Computed values

MgS (space group F-43m) | HSEsol | volume: 22.4 Å³/atom; vs observed: MgS (Fm-3m): volume 17.61 Å³/atom (diffraction)
alpha-quartz GeO$_2$ | BEEF-vdW | volume: 14.5 Å³/atom; vs observed: volume 13.54 Å³/atom (298 K, diffraction)
orthorhombic LaGaO$_3$ (space group Pnma) | r2SCAN, at 300 K with vibrations | volume: 11.9 Å³/atom; vs observed: volume 11.74 Å³/atom (diffraction)
3R-ZrCl$_2$ | DFT (r2SCAN) | volume: 22.6 Å³/atom; vs observed: volume 21.33 Å³/atom (diffraction)
cubic Laves phase HoIr$_2$ | RPBE | volume: 18.3 Å³/atom; vs observed: volume 17.51 Å³/atom (diffraction)
monoclinic WCl$_4$ (space group C2/m) | DFT-PBE | volume: 29.4 Å³/atom
trigonal Cs$_2$HfF$_6$ (space group P$\bar{3}$m1) | B3LYP | volume: 21.2 Å³/atom; vs observed: volume 19.65 Å³/atom (diffraction)
chalcopyrite ZnGeAs$_2$ | OFR2 | volume: 22.1 Å³/atom; vs observed: volume 22.40 Å³/atom (diffraction)
GdAlO$_3$ perovskite | r2SCAN+D3 | volume: 10.2 Å³/atom; vs observed: volume 10.38 Å³/atom (295 K, diffraction)
hexagonal P4O10 (space group R3c) | DFT (r2SCAN) | volume: 15.9 Å³/atom; vs observed: volume 14.59 Å³/atom (diffraction)
cubic LaB$_6$ (space group Pm$\bar{3}$m) | HSEsol | volume: 10.0 Å³/atom; vs observed: volume 10.26 Å³/atom (diffraction)
olivine-type Mg$_2$GeSe$_4$ | rVV10 | volume: 24.8 Å³/atom
tetragonal TlSe | rev-vdW-DF2 | volume: 28.7 Å³/atom; vs observed: volume 28.02 Å³/atom (diffraction)
orthorhombic BaAg$_2$SnS$_4$ (space group I222) | r2SCAN0 | volume: 25.3 Å³/atom; vs observed: volume 24.78 Å³/atom (diffraction)
C15b ZrNi$_5$ | PBE+D3 | volume: 12.2 Å³/atom
Li2B4O7 (space group I41cd) | optB88-vdW | volume: 8.9 Å³/atom; vs observed: volume 8.85 Å³/atom (diffraction)
rock-salt CaO (space group Fm-3m) | DFT (LDA) | volume: 13.0 Å³/atom; vs observed: volume 13.92 Å³/atom (298 K, diffraction)
orthorhombic Bi$_2$I$_4$O$_{13}$ (space group P2$_1$2$_1$2$_1$) | DFT-PBE | volume: 16.8 Å³/atom; vs observed: volume 15.62 Å³/atom (163 K, diffraction)
rhombohedral B4C (space group R-3m) | rVV10 | volume: 7.4 Å³/atom
Bi12GeO20 (space group I23) | DFT-PBEsol | volume: 15.7 Å³/atom; vs observed: volume 15.82 Å³/atom (diffraction)
rock-salt BaSe | HSEsol | volume: 35.4 Å³/atom; vs observed: volume 35.94 Å³/atom (diffraction)
orthorhombic CaMgSi (space group Pnma) | HSE06+D3 | volume: 21.5 Å³/atom; vs observed: volume 22.68 Å³/atom (100 K, diffraction)
L10 TiRh | PBE+D3 | volume: 14.4 Å³/atom; vs observed: volume 14.60 Å³/atom (diffraction)
trigonal Mn$_2$ZnAs$_2$ (space group P$\bar{3}$m1) | DFT (LDA) (remark: it relaxed far from the starting structure) | volume: 14.9 Å³/atom; vs observed: volume 19.13 Å³/atom (diffraction)